First-principles data

We ran GW (G0W0 from r²SCAN) on 2H-YCuO2 (-4.5% biaxial strain in the (0001) plane, other dimensions held) and found that its computed VBM–CBM gap is 3.57 eV. Experimentally, unstrained YCuO2 (phase not stated) has an optical gap of 3.5 eV.
We ran PBEsol on SC16 gallium monoarsenide (Pa-3) and found that its computed VBM–CBM gap is 0.00 eV. As measured, GaAs (phase not stated) has a band gap of 1.43 eV (near room temperature).
When Sr2AsBr (R-3m) is calculated with HSE06, the computed VBM–CBM gap is 2.09 eV.
When BaBi (P6_3/mmc) is calculated with HSE06, the computed VBM–CBM gap is 0.00 eV.
We ran r²SCAN50 on KAg2PCl6 (R3) (+2% biaxial strain in the (0001) plane) and found that its computed VBM–CBM gap is 6.84 eV.
When MnFeSn (Pnma) is calculated with PBEsol+DMFT, the computed VBM–CBM gap is 0.00 eV.
When CaCd2P2 (P-3m1) (-2% biaxial strain in the (0001) plane) is calculated with PBE0@PBE, the computed VBM–CBM gap is 2.34 eV. As measured, unstrained CaCd2P2 (P-3m1) has a band gap of 1.58 eV (powder, photoluminescence).
When WIr2Co (Amm2) is calculated with HSE06, the computed VBM–CBM gap is 0.00 eV.